DFT results

YAlSe3 (R32), -2% biaxial strain in the (0001) plane | PBE0@PBE | theoretical lowest direct bandgap 2.764 eV
Zr2N2S (P63/mmc), +1.5% uniaxial strain along [1-100] | r2SCAN | theoretical lowest direct bandgap 1.957 eV
B1 zinc oxide | GW (G0W0 from PBE) | theoretical lowest direct bandgap 2.951 eV; vs lab value: ZnO (wurtzite, P63mc): band gap 3.35 eV (300 K, direct)
MgTiO3 (magnesium titanate) (Pm-3m) | HSE06 | theoretical lowest direct bandgap 3.735 eV; vs lab value: MgTiO3 (R-3): band gap 3.7 eV (298 K)
AgInSeS (I212121) | PBE0 | theoretical lowest direct bandgap 1.799 eV
double perovskite Ba2YBiO6 (Fm-3m), on the lattice of Ba2YNbO6 | PBEsol | theoretical lowest direct bandgap 2.883 eV
ordered Sc0.5Al0.5N (C2/m) | HSE06 | theoretical lowest direct bandgap 2.881 eV
SrZrO3 (strontium zirconate) (R3m) | HSE06 | theoretical lowest direct bandgap 5.452 eV
ordered Ga0.75Al0.25As (Amm2), +2.25% shear strain between [100] and [010] | HSE06 | theoretical lowest direct bandgap 1.298 eV; vs lab value: Ga0.75Al0.25As (alloy, F-43m): band gap 1.81 eV (film, 300 K, direct, reflectivity)
YGa2AlN4 (Pm), -1.6% biaxial strain in the (001) plane | HSE06@PBE | theoretical lowest direct bandgap 3.438 eV
SnHf3O8 (P3m1), -3% biaxial strain in the (10-10) plane | PBEsol | theoretical lowest direct bandgap 3.873 eV
SnC (tin carbide) (P63mc) | LDA | theoretical lowest direct bandgap 0.832 eV
K2Pd3Se4 (Fddd) | PBEsol | theoretical lowest direct bandgap 0.811 eV
TaNbO5 (C2/m) | HSE06@PBE | theoretical lowest direct bandgap 3.710 eV
NaYAsBr (R3m), +2% biaxial strain in the (0001) plane | GW (G0W0 from PBEsol) | theoretical lowest direct bandgap 3.152 eV
ordered W0.5Mo0.5O3 (P4mm) | LDA (remark: doubtful: the gap is so narrow that the bands may be crossed or inverted) | theoretical lowest direct bandgap 0.115 eV
GeSb2S2Te2, sheet, +1.6% biaxial strain in its plane | HSE06@PBE | theoretical lowest direct bandgap 1.409 eV
ordered Hf0.5Zr0.5S2 (P-3m1), +1.2% biaxial strain in the (0001) plane | PBE+D3(BJ) | theoretical lowest direct bandgap 1.348 eV
Ag3ScF2Cl4 (I4/mmm), on the lattice of Na3ScF2Cl4 | PBE0 | theoretical lowest direct bandgap 5.077 eV
ordered Mg0.75Cd0.125Zn0.125O (P2/m) | AM05 | theoretical lowest direct bandgap 2.790 eV
marcasite-type FeP2 (Pnnm), +4.5% biaxial strain in the (001) plane, other dimensions held | GW (G0W0 from PBE) | theoretical lowest direct bandgap 0.814 eV
ordered Ga0.5Al0.5As (Pmn21), on the lattice of GaAlP2 | PBEsol+D3 | theoretical lowest direct bandgap 1.093 eV
gamma-gallium selenide (R3m), +1% biaxial strain in the (0001) plane | PBE+D3(BJ) | theoretical lowest direct bandgap 0.552 eV; vs lab value: unstrained GaSe (R3m): band gap 2.0 eV
InAlO3, sheet | HSEsol | theoretical lowest direct bandgap 2.831 eV
Se (P3121), -2.25% biaxial strain in the (0001) plane | HSE06 | theoretical lowest direct bandgap 0.901 eV; vs lab value: unstrained Se (P3221): smallest direct gap 1.95 eV (at an unstated temperature)
wurtzite boron nitride | PBEsol | theoretical lowest direct bandgap 8.314 eV; vs lab value: BN (hexagonal (layered), P63/mmc): smallest direct gap 6.42 eV (film, 300 K, photocurrent excitation spectroscopy)
Cs2ClBr (P4mm), -0.5% biaxial strain in the (001) plane | PBE0@PBE | theoretical lowest direct bandgap 6.359 eV
AgMgHBr2 (P2/m) | PBEsol0 | theoretical lowest direct bandgap 4.774 eV
TaMnCoAl (F-43m) | WC | theoretical lowest direct bandgap 0.164 eV
ordered Cu3Ta0.5Nb0.5Te4 (P-42m), +1.6% biaxial strain in the (110) plane | PBE | theoretical lowest direct bandgap 1.299 eV
fluorite cadmium fluoride, -1% biaxial strain in the (111) plane | PBE0@PBE | theoretical lowest direct bandgap 6.294 eV; vs lab value: unstrained CdF2 (Fm-3m): smallest direct gap 8.4 eV
ordered Cd0.5Zn0.5Se (P3m1) | HSE06 | theoretical lowest direct bandgap 1.794 eV; vs lab value: Cd0.5Zn0.5Se (alloy, F-43m): band gap 2.1 eV (experimental value quoted from Adachi's 2009 compilation)